When Bi2 O2 Te1 (I4/mmm, no. 139) (-0.8% biaxial strain in the (001) plane) is calculated with TPSS, the average DOS within approximately ±0.2 eV of the Fermi level is 0.058 states/eV per atom, the strain energy Es is 1.443 meV per atom and the mean biaxial stress (tension positive) is -1.377 GPa.
When Al2 Ga1 In1 Sb4 (P-42m, no. 111) is calculated with DFT (LDA), the average volume per atom is 29.3 A^3/atom.
We ran DFT-PBEsol on SrZrO2S (P4mm) and found that its average volume per atom is 18.0 A^3/atom.
We ran DFT (LDA) on BaCd2O3 (Immm) (remark: doubtful) and found that its hole effective mass mh* harmonically averaged over directions is 0.796 m₀.
When B1 N1 (Fmm2, no. 42) (+3.6% shear strain between [001] and [010]) is calculated with r2SCAN+rVV10, the computed minimum vertical band gap is 5.134 eV. Experimentally, B1 N1 (hexagonal (layered), P63/mmc) has a smallest direct gap of 6.42 eV (film, 300 K, photocurrent excitation spectroscopy).
When chalcopyrite CuAlS2 (I-42d, no. 122) (at 4 GPa) is calculated with DFT (LDA), the computed VBM–CBM gap is 1.89 eV. Measurements on CuAlS2 (chalcopyrite, I-42d) at ambient pressure find a band gap of 3.5 eV (298 K).
When ordered NaBr0.2I0.8 (I4/mmm, no. 139) is calculated with DFT-PBEsol, the bulk elastic modulus is 18 GPa.
We ran optPBE-vdW on Nb1 Rh1 (Pm-3m, no. 221) (on the lattice of MnRh) and found that its average DOS within approximately ±0.2 eV of the Fermi level is 1.537 states/eV per atom and its average Fermi velocity is 4.455 10⁵ m/s.
We ran DFT-r2SCAN on Ag1 Ti2 (I4/mmm, no. 139) (-0.5% uniaxial strain along [001]) and found that its average lateral strain is 0.219 %.
We ran DFT (LDA) on ordered Cd0.375Zn0.625O (P3m1, no. 156) (remark: doubtful: it includes the strain energy of another functional's geometry) and found that its formation energy from the elements is -1.48 eV per atom.
When Ru3 V1 (Pm-3m, no. 221) is calculated with DFT-HSE06, the average DOS within approximately ±0.2 eV of the Fermi level is 0.853 states/eV per atom, the average Fermi velocity is 5.868 10⁵ m/s, the VRH shear modulus G is 166.8 GPa, the Young's modulus (Voigt–Reuss–Hill average) is 426.9 GPa, the single-crystal elastic constant C11 is 483.1 GPa and the single-crystal elastic constant C12 is 241.9 GPa.
When As3 Au4 P1 Sr4 (Imm2, no. 44) is calculated with DFT-r2SCAN (remark: doubtful), the electron band mass is 0.33 m₀.
When Al1 B3 Ga1 N5 (R3m, no. 160) (+1.5% biaxial strain in the (0001) plane, other dimensions held) is calculated with HSEsol, the computed minimum vertical band gap is 5.021 eV, the strain energy Es is 7.419 meV per atom and the mean biaxial stress (tension positive) is 9.974 GPa.
When Ge1 Nb1 Ti1 (P-62m, no. 189) is calculated with DFT-r2SCAN, the density ρ is 7.181 g/cc, the average nearest-neighbor distance is 2.613 angstrom, the lattice parameter a is 6.889 angstrom, the c-axis lattice parameter is 3.602 angstrom and the average distance from the Nb site to its 11 nearest neighbors is 2.906 angstrom.
We ran DFT-r2SCAN on Au1 Ti2 Zn1 (I4/mmm, no. 139) (on the lattice of Ti2PdZn) and found that its intrinsic resistivity at 300 K is 23.4 μΩ cm.
When K1 Na2 P1 (Immm, no. 71) is calculated with HSEsol, the computed VBM–CBM gap is 1.66 eV.